1. rock-salt silver monoiodide: PBEsol cell length a 5.985 Å, density ρ 7.275 g cm⁻³, average nearest-neighbour interatomic distance 2.992 Å, d_min(I–first shell) 2.992 Å, distance from iodine to the furthest atom in its first coordination sphere 2.992 Å; vs measured: AgI (α (hexagonal), P63mc): density 5.683 g/cm³ (303 K)
2. Al₂Ga₂PAs₃ (Pm): PBEsol cell length a 5.616 Å, lattice parameter b 3.971 Å, c-axis length 7.946 Å, density ρ 4.209 g cm⁻³, average nearest-neighbour interatomic distance 2.411 Å, angle between the a and c axes of the conventional cell 90.03 °
3. TaNbO₅ (P2₁/m), [010] axis strained uniaxially by -2.4%: PBEsol cell length a 3.908 Å, lattice parameter b 3.740 Å, c-axis length 13.13 Å, density ρ 6.125 g cm⁻³, average nearest-neighbour interatomic distance 1.879 Å, d_min(Ta–first shell) 1.868 Å
4. A15 triniobium aluminide: PBE cell length a 5.194 Å, density ρ 7.244 g cm⁻³, average nearest-neighbour interatomic distance 2.674 Å; vs measured: a = 5.183 Å, density 7.3 g/cm³ (A15)